DFT results

Calculations on Pd₃Pt₄In₂ [C2/m, no. 12] with r²SCAN yield a B_0 of 197 GPa.
With r²SCAN, we obtain for A-type Sm₂O₃ a B_0 of 144 GPa. Experiment gives Sm2O3 (C2/m) a bulk modulus of 153 GPa (powder, pressure-volume equation of state).
Calculations on HfCoNiZn [F4̄3m, no. 216] with r²SCAN yield a B_0 of 161 GPa.
With r²SCAN, we obtain for Ti₂NiRh [P4/mmm, no. 123] a B_0 of 184 GPa.
With r²SCAN, we obtain for NdRhSi3 [I4mm] a B_0 of 126 GPa.
Calculations on Hf₄GaC₂Se [P6̄m2, no. 187] with r²SCAN yield a B_0 of 157 GPa.
With r²SCAN, we obtain for MnGaB [Cmmm] a B_0 of 124 GPa.
Calculations on La₁₂Cu₆O₂₅ [C2, no. 5] with r²SCAN yield a B_0 of 145 GPa.